DFT results

We ran HSE06 hybrid DFT on F$_6$SnZr (space group P2/c) and found that its theoretical least direct gap is 5.04 eV and its theoretical band gap with spin-orbit coupling is 5.01 eV.

We ran HSE06 hybrid DFT on Hg2CdTe3 (space group Cc) and found that its theoretical least direct gap is 0.48 eV and its theoretical band gap with spin-orbit coupling is 0.17 eV.

We ran HSE06 hybrid DFT on AsIn$_2$LiSe$_2$ (space group I$\bar{4}$m2) and found that its theoretical least direct gap is 1.46 eV and its theoretical band gap with spin-orbit coupling is 1.34 eV.

We ran HSE06 hybrid DFT on Cd5TeS4 (space group I-4) and found that its theoretical least direct gap is 1.91 eV and its theoretical band gap with spin-orbit coupling is 1.79 eV. In the lab, CdS0.8Te0.2 (alloy) shows an optical gap of 2.0 eV (film, direct allowed transition, Tauc plot). In the lab, CdS0.8Te0.2 (alloy, wurtzite, P63mc) shows an optical gap of 2.0 eV (film, direct allowed transition, optical transmission).

When ordered Sn$_{0.25}$Ge$_{0.75}$O$_2$ (space group Immm) is calculated with HSE06 hybrid DFT, the theoretical least direct gap is 3.28 eV.

We ran r²SCAN+rVV10 on Ba3(PSe4)(PO4) (space group P-1) and found that its theoretical least direct gap is 1.71 eV.

When ordered In$_{0.5}$Al$_{0.5}$P (space group P$\bar{4}$m2) is calculated with r²SCANh, the theoretical least direct gap is 2.60 eV, the density is 3.71 g/cm³ and the energy above competing phases is 15 meV/atom. Measurements on In0.5Al0.5P (zincblende random alloy, F-43m) find a smallest direct gap of 2.6 eV (film, low-temperature optical absorption).

We ran HSE06 hybrid DFT on AgLaO$_2$ (space group R$\bar{3}$m) and found that its theoretical least direct gap is 4.28 eV and its theoretical band gap with spin-orbit coupling is 4.19 eV.

We ran PBE0 on FKO$_4$SSn (space group P$\bar{1}$) and found that its theoretical least direct gap is 5.82 eV, its theoretical band gap with spin-orbit coupling is 5.79 eV, its density is 3.24 g/cm³ and its energy above competing phases is 24 meV/atom.

We ran r2SCAN meta-GGA on GaSb-I and found that its theoretical least direct gap is 0.42 eV. Experimentally, it has a band gap of 0.72 eV (cubic, 300 K).

When BiTe$_2$Tl (space group R$\bar{3}$m) is calculated with HSE06 hybrid DFT, the theoretical least direct gap is 0.67 eV and the theoretical band gap with spin-orbit coupling is 0.00 eV.

We ran HSE06 hybrid DFT on β-Ga$_2$O$_3$ and found that its theoretical least direct gap is 4.17 eV, its density is 5.91 g/cm³ and its energy above competing phases is -315 meV/atom. In experiments on it, the smallest direct gap is 4.9 eV (β, ARPES) and the density is 5.95 g/cm³ (β).

We ran HSE06 hybrid DFT on DyO$_2$Rb (space group R$\bar{3}$m) (remark: 4f levels left out) and found that its theoretical least direct gap is 5.25 eV.

When NaInSi2O6 (space group C2/c) is calculated with HSE06 hybrid DFT, the theoretical least direct gap is 5.70 eV, the theoretical band gap with spin-orbit coupling is 5.58 eV, the density is 4.11 g/cm³ and the energy above competing phases is -13 meV/atom. Experiment gives it a density of 4.13 g/cm³ (pyroxene, calculated from X-ray cell).

When GeO$_{14}$Ti$_3$Y$_4$ (space group R$\bar{3}$m) is calculated with HSE06 hybrid DFT, the theoretical least direct gap is 4.70 eV.

We ran HSE06 hybrid DFT on In$_2$SiTe (space group I$\bar{4}$2d) and found that its theoretical least direct gap is 1.02 eV, its theoretical band gap with spin-orbit coupling is 0.86 eV, its density is 5.01 g/cm³ and its energy above competing phases is 83 meV/atom.

When Li$_4$S$_8$Zr$_3$ (space group P4$_1$32) is calculated with HSE06 hybrid DFT, the theoretical least direct gap is 2.38 eV and the theoretical band gap with spin-orbit coupling is 2.34 eV.

When RbCN$_3$H$_4$ (space group Pnma) is calculated with HSE06 hybrid DFT, the theoretical least direct gap is 5.41 eV and the theoretical band gap with spin-orbit coupling is 5.41 eV.

When BaMg$_2$O$_8$P$_2$ (space group P$\bar{3}$) is calculated with r²SCAN0, the theoretical least direct gap is 7.73 eV, the density is 3.18 g/cm³ and the energy above competing phases is 25 meV/atom.

We ran r2SCAN meta-GGA on Cu2ZnSiTe2S2 (space group Fmm2) and found that its theoretical least direct gap is 0.42 eV.

We ran HSE06 hybrid DFT on F$_{30}$O$_6$Te$_7$ (space group R$\bar{3}$) and found that its theoretical least direct gap is 4.77 eV.

When Ba$_3$O$_6$Se (space group R$\bar{3}$) is calculated with HSE06 hybrid DFT, the theoretical least direct gap is 4.67 eV.

We ran HSE06 hybrid DFT on ordered Hf$_{0.75}$Ti$_{0.25}$O$_2$ (space group I$\bar{4}$2m) and found that its theoretical least direct gap is 5.33 eV.

When SrGeN2 (space group P21/c) is calculated with HSE06 hybrid DFT, the theoretical least direct gap is 4.08 eV and the theoretical band gap with spin-orbit coupling is 4.02 eV.